First-principles data

compound; space group; case; method; remark; result; measured
Y2BiSbO8; Cmmm; neutral O vacancy (next to 1 Sb and 2 Y), 24-atom cell, from the pure elements; r2SCAN; -; formation energy E_f 2.93 eV; -
MgCoCrS4; Imma; phosphorus incorporated on the sulfur sublattice (PS) (next to 2 Co, 1 Cr and 1 Mg), sublattice concentration 1/16; WC; -; "net spin magnetisation per cell 11.04 Bohr magnetons; largest atomic spin magnetic moment 2.827 Bohr magnetons"; -
AgNO3; P21212; Pb substituting for Ag, 1 in 8; r2SCAN; -; ΔE_sub -0.33 eV; -
Ti4Ru (11-20); R-3m; 6.6 Å thick film; PBEsol; -; DOS within ~0.2 eV of EF 1.544 states/eV per atom; -
MgLa2Cu2; P4/mbm; -; optPBE-vdW; -; theoretical energy band gap 0.00 eV; -
FeAlF6; P-31c; neutral iron antisite on the aluminum site (FeAl), calculated in a cell of 48 atoms; HSE06; doubtful: two programs disagree under PBEsol; "theoretical largest energy gap near the Fermi level 4.760 eV; theoretical electronic gap between occupied and empty levels 4.760 eV; net spin magnetisation per cell 35 Bohr magnetons"; -
ordered Ta0.5Nb0.5MoS4; Pmm2; neutral tantalum antisite on the molybdenum site (TaMo) (site 2 of 2), calculated in a cell of 24 atoms; rVV10; -; "avg. 1NN radial relaxation around the defect (+ outward, − inward) 0.022 angstrom; maximum host-atom displacement Δr_max 0.023 angstrom"; -
In2BiSe4; Imma; Pb substituting for In (6-fold site), 1 in 8; PET-OMat-S (machine-learned potential); -; ΔE_sub -0.11 eV; -
LiNbO2; R3m; Mo substituting for Nb, 1 in 13; AM05; -; "net spin magnetisation per cell 0.931 Bohr magnetons; largest atomic spin magnetic moment 0.242 Bohr magnetons"; -
Ba2CaRuO6; Fm-3m; -; HSE06; "not the ground state; doubtful: it includes the strain energy of another functional's geometry"; enthalpy of formation -2.15 eV per atom; -
τ-MnAl; P4/mmm; Sb substituting for Mn, 1 in 16; AM05; doubtful: it includes the strain energy of another functional's geometry; ΔE_sub 2.23 eV; -
Pb2ClF5; I4mm; -; HSE06; -; "crystallographic density Dx 4.587 g/cm^3; mean nearest-neighbour distance 2.169 angstrom; lattice parameter a 6.266 angstrom; cell length c 10.05 angstrom; average F nearest-neighbor distance 2.091 angstrom; average Cl nearest-neighbor distance 2.413 angstrom"; -
K4CdP2; R-3m; -; HSE06; -; theoretical energy band gap 1.45 eV; -
n = 2 Ruddlesden–Popper Sr3Ti2O7; -; -; DD-PBE0; -; "theoretical largest energy gap near the Fermi level 3.740 eV; theoretical electronic gap between occupied and empty levels 3.740 eV"; band gap = 3.44 eV (powder, 295 K, diffuse reflectance)
ordered Pb2SnSe1.5Te1.5; P1; neutral tin antisite on the selenium site (SnSe) (site 1 of 3), 24-atom host supercell, chemical potentials taken from the elemental phases; PET-OMAD-S (machine-learned potential); -; formation energy E_f 1.79 eV; -
Y2Au2Pb; -; slab model of the (100) surface, approximately 8 Å thick, with Cd on the outermost Au sites; PBEsol; -; "mean nearest-neighbour distance 2.950 angstrom; distance between the outermost atomic planes 6.689 angstrom; separation between a replacement atom and the closest atom in the rest of the thin film 3.001 angstrom"; -
Y5RuIr4; P4/mmm; -; r2SCAN; -; volume 19.8 Å3/atom; -
thortveitite-type indium disilicate; -; mercury incorporated on the indium sublattice (HgIn), sublattice concentration 1/6; PBEsol; -; "net spin magnetisation per cell 1 Bohr magnetons; largest atomic spin magnetic moment 0.195 Bohr magnetons"; -
ordered Ba0.5Sr0.25Ca0.25S; Cmmm; -; TPSS; doubtful: it includes the strain energy of another functional's geometry; alloy formation enthalpy from the Cmmm parent compounds Sr3CaS4 and Ba3CaS4 36.70 meV/atom; -
Ca4S3 (10-11); R-3m; 10.2 Å thick film; HSE06; doubtful: it includes the strain energy of another functional's geometry; surface formation energy 1.02 J/m^2; -
Ca8Mg2Rh; -; slab model of the (001) surface, about 13 Å thick, orientation given in the ordered crystal's axes, with strontium in place of the outermost calcium; PBEsol; -; DOS within ~0.2 eV of EF 0.988 states/eV per atom; -
HfZrCN (1 0 0); I-4m2; 6.9 Å thick film; PBEsol; -; surface formation energy 1.75 J/m^2; -
GaAl6BN8; F-43m; neutral aluminum vacancy defect (VAl), calculated in a cell of 32 atoms; PBE0; doubtful: the moment doesn't fit the electron count, so bands are partly filled on this k-mesh; "theoretical largest energy gap near the Fermi level 2.092 eV; theoretical electronic gap between occupied and empty levels 0.000 eV; net spin magnetisation per cell 0.500 Bohr magnetons; largest atomic spin magnetic moment 0.450 Bohr magnetons"; -
Fe3Ge; Fm-3m; -; TM; -; "DOS within ~0.4 eV of EF 0.834 states/eV per atom; spin polarisation of the electronic states near the Fermi level -8.44 %; largest atomic spin magnetic moment 2.514 Bohr magnetons"; Fe3Ge (Pm-3m): ordered moment = 2.2 μB (for Fe, by magnetisation measurements)
MoN; Cmcm; -; BEEF-vdW; -; DOS within ~0.4 eV of EF 0.411 states/eV per atom; -
MnTe2; P-3m1; Fe substituting for Mn, 1 in 9; LDA; -; "DOS within ~0.4 eV of EF 0.763 states/eV per atom; spin polarisation of the electronic states near the Fermi level -17.48 %; net spin magnetisation per cell 25.71 Bohr magnetons; largest atomic spin magnetic moment 3.211 Bohr magnetons"; -
nordenskiöldine (CaB2SnO6); -; neutral interstitial hydrogen (H_i), calculated in a cell of 40 atoms; MS0; -; "net spin magnetisation per cell 1 Bohr magnetons; largest atomic spin magnetic moment 0.444 Bohr magnetons"; -
Sn2TeSe6; C2/m; two-dimensional crystal, 1 monolayer; PET-OMat-S+D3(BJ) (machine-learned potential); -; enthalpy of formation -0.17 eV per atom; -
Pd2AsTe (1 0 0); P2_1/c; 8.1 Å thick film; r²SCAN+D3(BJ); -; theoretical energy band gap 0.00 eV; -
Pd7Cu5; C2/m; (100) surface, 7.2 Å film; PBEsol; doubtful: the cells may differ in a second way, such as a distortion that only some of them made, so their differences needn't come from the stated change; workfunction 5.15 eV; -
Ca2CoTeO6 (0 1 0); P2_1/c; 5.6 Å thick film; HSE06; -; CBM depth below vacuum 4.57 eV; -
Ba3NbSn2O9; P-3m1; -; PBEsol; -; volume 14.5 Å3/atom; -